Computed values

r²SCAN+D3(BJ) predicts that Zn5CdSTe5 (#156) has a volume of 27.6 Å³/atom.
DFT-PBE gives NbAlCr2Se6 (#146) ((0001) in-plane biaxial strain of +0.75%) a net moment of 0.41 μB/atom.
optB88-vdW gives PbGeF2I2 (#166) a calculated band gap of 1.45 eV.
DFT-PBE gives SnTlF3 (#221) a lowest optical phonon at the zone centre (negative if imaginary) of -169.5 cm⁻¹.
SCAN predicts that In2GaAlAs4 (Pmm2) (+3.6% shear strain between [100] and [001]) has a calculated smallest direct gap of 0.288 eV.
PET-OMat-S+D3(BJ) (machine-learned potential) gives arsenic tritelluride (As2Te3) (#12) (+1.6% [100] uniaxial strain) a volume of 27.8 Å³/atom. Experimentally, unstrained As2Te3 (C2/m) has a volume of 28.25 Å³/atom (diffraction).
SevenNet-l3i5 (machine-learned potential) predicts that H2CdGeO4 (#6) has a volume of 9.4 Å³/atom.
HSE06@PBE predicts that Y2GeSiO7 (#8) has a calculated smallest direct gap of 6.159 eV.